DFT results

Formula, Space group, System, lab value, Theory, Remark, Result
ordered Sc0.5Al0.5N, C2/m, "neutral N-site vacancy (VN) (next to 2 Al and 4 Sc), 24-atom cell, from the pure elements", -, r2SCAN, -, ΔE_f 4.26 eV
rutile VO2, P42/mnm, "(100) surface plane, 11.3 Å film", -, PBEsol, -, electronic density of states near the Fermi level (within about 0.2 eV) 0.641 states/eV per atom
Cd3SeTe2, P3m1, "neutral Se-site vacancy (VSe), 24-atom cell, from the pure elements", -, PET-OMat-S+D3(BJ) (machine-learned potential), -, ΔE_f 2.56 eV
SrCsBr3, Pnma, -, -, HSE06@PBE, -, theoretical E_g 5.84 eV
GaSb, -, "(110) surface plane, 8.6 Å film", ionisation energy 4.91 eV ((110) face), HSE06, -, ionization potential (IP) 4.91 eV
NbTa2Te6, C2/m, -, -, PBEsol, -, cell volume per atom 25.5 A^3/atom
SnSi11, P3m1, "P substituting for Si (site 7 of 11), 1 in 44", -, LAK, -, theoretical E_gap (HOMO-LUMO) 0.000 eV
CoAl6, Immm, "(010) surface, 7.5 Å film", -, PET-OMat-S (machine-learned potential), -, surface energy σ 0.99 J/m2
HfSiO4, Cmmm, "(010) surface plane, 6.6 Å film", -, HSE06@PBE, -, ionization potential (IP) 8.59 eV
ordered PtS1.5Te0.5, P3m1, "As atom occupying a S lattice site (AsS) (site 2 of 3), 1 in 12", -, PBE+D3(BJ), -, electronic density of states near the Fermi level (within about 0.4 eV) 0.295 states/eV per atom
zinc-blende MgSe, -, "In atom occupying a Mg lattice site (InMg), 1 in 27", -, PBE, doubtful: it includes the strain energy of another functional's geometry, substitution energy 2.38 eV
VCl3, R-3, -, -, revPBE, -, net magnetic moment μ 0.50 Bohr magnetons per atom